DFT results

Compound; Symmetry; System; Method; Remark; Result; observed
C12H14N4O6Zn; P-1; -; HSE06+D3(BJ); -; effective mass of electrons 1.64 m_e; -
trigonal Co₃PtNi₂; P3m1; -; MACE-MPA-0 (machine-learned potential); without LO-TO splitting; highest-frequency Γ mode without LO–TO splitting 253 1/cm; -
Sn5Pb4Si3; P3m1; -; PBEsol; -; heat of formation 0.27 eV atom⁻¹; -
monoclinic Mo₂Cr₃C₂; C2/m; -; SevenNet-l3i5 (machine-learned potential); -; lowest zone-center optical phonon frequency (negative if imaginary) 117.0 1/cm; -
C38H40Cl6N6O2S2; P-1; at 2 GPa; rVV10; -; calculated min. direct gap 0.597 eV; -
hexagonal LiO (lithium peroxide); P6₃/mmc; started as wurtzite; LDA; -; average volume per atom 9.2 Å³ per atom; -
orthorhombic Mg₂CdZnTe₄; Pmm2; -; HSE06; -; average volume per atom 32.9 Å³ per atom; -
orthorhombic ZrMoWN₃; Imm2; -; PET-OMat-S (machine-learned potential); -; heat of formation -0.54 eV atom⁻¹; -
Heusler MnNi₂Sb; -; -; PET-OMat-S (machine-learned potential); -; lowest zone-center optical phonon frequency (negative if imaginary) 124.3 1/cm; -
Cu4O3; I41/amd; -2.4% biaxial strain in the (110) plane; r2SCAN; -; "highest spin magnetic moment among all atomic sites 0.621 Bohr magnetons; E_strain 4.816 meV atom⁻¹; mean in-plane stress (negative in compression) -2.662 GPa"; Cu4O3 (I41/amd): ordered moment = 0.46 μB (for Cu, on Cu²⁺, the only magnetic site, by neutron diffraction, on a natural single crystal)
tetragonal Ca₆CTeCl₆; P4/mmm; -; optB86b-vdW; -; heat of formation -1.89 eV atom⁻¹; -
Heusler MnCo₂Sn; -; -; MACE-MPA-0 (machine-learned potential); -; average volume per atom 13.4 Å³ per atom; volume = 13.57 Å³/atom (diffraction)
orthorhombic VPdPt; Fmm2; -; HSE06; doubtful: it includes the strain energy of another functional's geometry; heat of formation -0.51 eV atom⁻¹; -
HfSn₂Se₆; -; nanosheet; r²SCAN+rVV10; doubtful: it includes the strain energy of another functional's geometry; heat of formation -0.70 eV atom⁻¹; -
orthorhombic Pd₂Pt₄Ge₃; Amm2; +1% uniaxial strain along [010]; optB86b-vdW; -; N(E) within ~0.2 eV of EF 0.236 states/eV per atom; -
W; Pm-3n; +1% uniaxial strain along [111]; SevenNet-l3i5 (machine-learned potential); -; average volume per atom 16.5 Å³ per atom; unstrained W (Pm-3n): volume = 16.42 Å³/atom (diffraction)